[DFT (PBEsol)] cubic Ba2PtInO6 [Fm-3m], P_O center, 1 in 24: substitution energy = 4.8 eV
[hybrid DFT (HSE06)] SrAl, (10-10) slab, about 12 Å thick: work function = 2.7 eV
[DFT (r2SCAN)] Au4Al [I4/m], (101) surface, 11.6 Å film: surface energy = 1.1 J/m2
[DFT (PBEsol)] tetragonal KAg2VO4 (100) surface [I-42m], 8.7 Å film: ionization energy = 5.2 eV
[DFT (PBEsol)] orthorhombic lithium metasilicate [Cmc21]: lattice constant a = 9.391 Å, lattice constant b = 5.382 Å, lattice constant c = 4.666 Å; vs measured: a = 9.36, b = 5.395, c = 4.675 Å (diffraction, on the paper's own axes)
[DFT (LDA)] monoclinic Y3GeTe2 [C2/m], I_Te center (site 1 of 3), 1 in 12: density of states within about 0.4 eV of the Fermi level = 0.359 states/eV per atom
[DFT (r2SCAN)] triclinic Sr2CrN3 (001) surface [P-1], 18.1 Å film: electron affinity = 2.2 eV
[optB86b-vdW] Ti3NbN4 [Pm-3m], Zr substituting for Ti, 1 in 12 (remark: doubtful: it includes the strain energy of another functional's geometry): substitution energy = 0.3 eV
[DFT (r2SCAN)] monoclinic TiSb3P [Pm]: energy of formation = -0.1 eV/atom
[HSE12s] In5Ga3As8 [Pm]: theoretical widest gap near the Fermi level = 0.631 eV, theoretical gap between filled and empty levels = 0.631 eV
[DFT (PBEsol)] rhombohedral Pb3Sn2Se4Te (11-20) surface [R3m], 6.5 Å film: surface energy = 0.5 J/m2
[DFT (PBEsol)] Ca2Pt4ZnSn3 [P-4m2], neutral Sn vacancy (5-fold site), 30-atom cell, from the pure elements: defect formation energy = 2.1 eV